Simulation summary

crystal; symmetry; system; theory; result; experiment
t-hafnium dioxide; -; at p = 2.5 GPa; PBEsol; calculated E_g (direct) 4.741 eV; HfO2 (phase not stated) at ambient pressure: smallest direct gap = 5.9 eV
tungsten diarsenide (WAs2); C2/m, monoclinic; uniaxial strain ε = -1.5% along [100]; PBE; "lattice parameter a 9.034 Å; b-axis lattice constant 3.365 Å; unit-cell parameter c 7.755 Å; volumetric mass density 10.74 g/cm3; mean nearest-neighbour distance 2.553 Å; minimum first-shell distance around As 2.441 Å"; WAs2 (C2/m): a = 9.079, b = 3.318, c = 7.692 Å (on the paper's own axes)
Cu2Co3Ni3; R-3m, rhombohedral; at p = 10 GPa; PBEsol; "density of states N(E) averaged over approximately E_F ± 0.2 eV 1.285 states/eV per atom; spin polarization around the Fermi energy -75.06 %; largest local magnetic moment (spin contribution) 1.828 Bohr magnetons"; -
Ag2H; P-3m1, trigonal; -; r2SCAN; density of states N(E) averaged over approximately E_F ± 0.2 eV 0.121 states/eV per atom; -
wurtzite boron nitride; -; -; GW (G0W0 from PBE); calculated E_g (direct) 10.26 eV; BN (hexagonal (layered), P63/mmc): smallest direct gap = 6.42 eV (film, 300 K, photocurrent excitation spectroscopy)
Li7Pb2; Cmmm; -; PET-OMAD-S (machine-learned potential); B_0 24 GPa; -
La2Ni7AlGe2; P2/m; -; PBE; net magnetic moment μ 0.0 Bohr magnetons per atom; -
TiCu; Amm2, orthorhombic; uniaxial strain ε = -2% along [100]; PBE; average volume per atom 15 A^3/atom; unstrained TiCu (P4/mmm): volume = 14.08 Å³/atom (diffraction)